Computed values

1. SnGe₂STe₂ (Pm): LDA calculated largest eigenvalue gap in the neighborhood of the Fermi level 0.723 eV, calculated energy of the lowest unoccupied state relative to the highest occupied state 0.723 eV
2. SiBi4Te7 (P-3m1), Pb substituting for Bi (site 2 of 2), 6.25% Pb: LDA calculated largest eigenvalue gap in the neighborhood of the Fermi level 0.420 eV, calculated energy of the lowest unoccupied state relative to the highest occupied state 0.000 eV
3. tin disulfide (Fd3̄m), substitutional iron impurity at the tin site, 6.25% Fe: DD-r2SCANH (remark: doubtful) calculated largest eigenvalue gap in the neighborhood of the Fermi level 2.128 eV [measured: undoped SnS2 (2H polytype, hexagonal layered, P-3m1): band gap = 2.25 eV (single crystal, 300 K, FTIR optical absorption)]
4. TiV₃O₈ (Pm): HSE06 (remark: doubtful) calculated largest eigenvalue gap in the neighborhood of the Fermi level 2.257 eV
5. Cu₂ZnSiSSe₃ (P1): GW (G₀W₀@r2SCAN) calculated largest eigenvalue gap in the neighborhood of the Fermi level 1.351 eV, calculated energy of the lowest unoccupied state relative to the highest occupied state 1.351 eV
6. Sr₂OsO₆ (P3̄): B1WC calculated largest eigenvalue gap in the neighborhood of the Fermi level 1.939 eV, calculated energy of the lowest unoccupied state relative to the highest occupied state 1.939 eV
7. MgTl2ZnF6 (Fm-3m), Cu substituting for Zn, 1 in 4: HSE06 (remark: doubtful) calculated largest eigenvalue gap in the neighborhood of the Fermi level 2.907 eV
8. BaLa₂Te₄ (Cmcm), substitutional bismuth impurity at the tellurium site (next to 2 Ba and 2 La), 1 in 16: HSEsol calculated largest eigenvalue gap in the neighborhood of the Fermi level 0.726 eV, calculated energy of the lowest unoccupied state relative to the highest occupied state 0.726 eV, net spin magnetisation per cell 1 Bohr magnetons, maximum site-projected spin moment 0.451 Bohr magnetons
9. BaRhSbO₆ (P312): r2SCAN calculated largest eigenvalue gap in the neighborhood of the Fermi level 1.565 eV, calculated energy of the lowest unoccupied state relative to the highest occupied state 0.258 eV
10. wolframite-type NiMoO4 (P2/c): HSE06 (remark: not the ground state) calculated largest eigenvalue gap in the neighborhood of the Fermi level 2.814 eV, calculated energy of the lowest unoccupied state relative to the highest occupied state 2.814 eV, maximum site-projected spin moment 1.732 Bohr magnetons [measured: band gap = 1.7 eV (polycrystal, 295 K, optical reflectance edge); NiMoO4 (C2/m): ordered moment = 1.62 μB (for Ni, 1.5 K, neutron powder diffraction)]
11. tetragonal strontium titanate, substitutional molybdenum impurity at the strontium site, 1 in 8: SCAN0 (remark: doubtful: the moment doesn't fit the electron count, so bands are partly filled on this k-mesh) calculated largest eigenvalue gap in the neighborhood of the Fermi level 2.288 eV, calculated energy of the lowest unoccupied state relative to the highest occupied state 0.000 eV, net spin magnetisation per cell 2.75 Bohr magnetons, maximum site-projected spin moment 2.551 Bohr magnetons [measured: undoped SrTiO3 (perovskite, I4/mcm): band gap = 3.26 eV (single crystal, 3 K, optical absorption)]
12. Rb₅SrK₂Zn₄Ge₄ (Cm), far pair: HSE12s calculated largest eigenvalue gap in the neighborhood of the Fermi level 0.425 eV, maximum site-projected spin moment 0.000 Bohr magnetons
13. calcite calcium carbonate (R3̄c), substitutional sulfur impurity at the oxygen site, 1 in 24: HSE06 calculated largest eigenvalue gap in the neighborhood of the Fermi level 5.709 eV, calculated energy of the lowest unoccupied state relative to the highest occupied state 5.709 eV
14. corundum-type In2O3 (R-3c), Au substituting for In, 25% Au: HSE06 calculated largest eigenvalue gap in the neighborhood of the Fermi level 1.522 eV, calculated energy of the lowest unoccupied state relative to the highest occupied state 1.522 eV, net spin magnetisation per cell 2 Bohr magnetons, maximum site-projected spin moment 0.944 Bohr magnetons [measured: undoped In2O3 (corundum type, R-3c): band gap = 3.0 eV (approximate)]
15. NaCaClBr₂ (Cmcm): HSE06 calculated largest eigenvalue gap in the neighborhood of the Fermi level 5.522 eV, calculated energy of the lowest unoccupied state relative to the highest occupied state 5.522 eV
16. Li₂AgInCl₆ (R3), substitutional lead impurity at the indium site, 1 in 4: HSE06 calculated largest eigenvalue gap in the neighborhood of the Fermi level 2.976 eV, calculated energy of the lowest unoccupied state relative to the highest occupied state 0.754 eV, net spin magnetisation per cell 1 Bohr magnetons, maximum site-projected spin moment 0.201 Bohr magnetons
17. chalcopyrite AgGaSe2 (I-42d): DD-RSH-CAM calculated largest eigenvalue gap in the neighborhood of the Fermi level 1.761 eV, calculated energy of the lowest unoccupied state relative to the highest occupied state 1.761 eV [measured: band gap = 1.8 eV (chalcopyrite, 298 K)]
18. Cd₇S₄Se₃ (R3m): HSE06 calculated largest eigenvalue gap in the neighborhood of the Fermi level 1.644 eV, calculated energy of the lowest unoccupied state relative to the highest occupied state 1.644 eV
19. Mo₂SSeTe₂, ultrathin sheet: HSE12 calculated largest eigenvalue gap in the neighborhood of the Fermi level 1.927 eV, calculated energy of the lowest unoccupied state relative to the highest occupied state 1.927 eV
20. NaBaCoH₆ (F4̄3m), substitutional yttrium impurity at the barium site, 1 in 4: HSE06 (remark: doubtful: differences from other cells or methods may come from unequal k-meshes, smearings or other settings) calculated largest eigenvalue gap in the neighborhood of the Fermi level 3.502 eV, net spin magnetisation per cell 0.250 Bohr magnetons, maximum site-projected spin moment 0.040 Bohr magnetons
21. indium arsenate (Cmcm), substitutional lead impurity at the indium site, 1 in 8: HSE06 calculated largest eigenvalue gap in the neighborhood of the Fermi level 1.220 eV, calculated energy of the lowest unoccupied state relative to the highest occupied state 0.753 eV, net spin magnetisation per cell 1 Bohr magnetons, maximum site-projected spin moment 0.220 Bohr magnetons
22. LaOH (F-43m), P substituting for O, 1 in 8: DD-RSH-CAM calculated largest eigenvalue gap in the neighborhood of the Fermi level 2.394 eV, net spin magnetisation per cell 1 Bohr magnetons, maximum site-projected spin moment 0.332 Bohr magnetons
23. alpha-boron, substitutional cobalt (7-fold site), 1 in 48: HSE06 calculated largest eigenvalue gap in the neighborhood of the Fermi level 1.729 eV, calculated energy of the lowest unoccupied state relative to the highest occupied state 1.729 eV [measured: undoped B (phase not stated): band gap = 1.55 eV (298 K)]
24. Zn₂SnSiN₄ (I4̄): CAM-B3LYP calculated largest eigenvalue gap in the neighborhood of the Fermi level 5.875 eV, calculated energy of the lowest unoccupied state relative to the highest occupied state 5.875 eV
25. chalcopyrite cadmium silicon phosphide, substitutional boron impurity at the silicon site, 25% B: HSE06 calculated largest eigenvalue gap in the neighborhood of the Fermi level 1.679 eV, calculated energy of the lowest unoccupied state relative to the highest occupied state 0.000 eV [measured: undoped CdSiP2 (I-42d): band gap = 2.2 eV]
26. Al2TaNbO8 (C2), neutral Al vacancy (site 1 of 2), 24-atom cell: HSE06 calculated largest eigenvalue gap in the neighborhood of the Fermi level 1.827 eV, calculated energy of the lowest unoccupied state relative to the highest occupied state 0.609 eV, net spin magnetisation per cell 3 Bohr magnetons, maximum site-projected spin moment 0.720 Bohr magnetons
27. skippenite (Bi₂Se₂Te) (R3̄m), substitutional lutetium impurity at the bismuth site, 1 in 14: HSE06+D3(BJ) calculated largest eigenvalue gap in the neighborhood of the Fermi level 1.410 eV, calculated energy of the lowest unoccupied state relative to the highest occupied state 1.410 eV [measured: undoped Bi2Se2Te (alloy, R-3m): band gap = 0.25 eV (ARPES at 10-80 K)]
28. Ba₃Sc₂Cu₂O₅S₂ (I4/mmm), substitutional cadmium impurity at the copper site, 1 in 4: HSEsol (remark: doubtful: a hybrid seldom loses a moment, so this one has probably kept a false state from its start) calculated largest eigenvalue gap in the neighborhood of the Fermi level 2.238 eV, calculated energy of the lowest unoccupied state relative to the highest occupied state 0.000 eV, net spin magnetisation per cell 0.000 Bohr magnetons, maximum site-projected spin moment 0.000 Bohr magnetons [measured: undoped Ba3Sc2Cu2O5S2 (I4/mmm): band gap = 3.24 eV (powder, diffuse reflectance)]
29. Sn2Ge2SSe7 (Pm), Al substituting for Ge (next to 2 S and 4 Se), 1 in 4: HSE06+D3(BJ) calculated largest eigenvalue gap in the neighborhood of the Fermi level 0.270 eV, calculated energy of the lowest unoccupied state relative to the highest occupied state 0.000 eV
30. molybdenum ditelluride, substitutional chromium impurity at the molybdenum site in a sheet, 1 in 12: HSE06 calculated largest eigenvalue gap in the neighborhood of the Fermi level 1.418 eV, calculated energy of the lowest unoccupied state relative to the highest occupied state 1.418 eV
31. SrPb₃Ti₄O₁₂ (Amm2): HSEsol calculated largest eigenvalue gap in the neighborhood of the Fermi level 3.176 eV, calculated energy of the lowest unoccupied state relative to the highest occupied state 3.176 eV
32. In4P3Sb (P1): HSE06 calculated largest eigenvalue gap in the neighborhood of the Fermi level 0.482 eV, calculated energy of the lowest unoccupied state relative to the highest occupied state 0.482 eV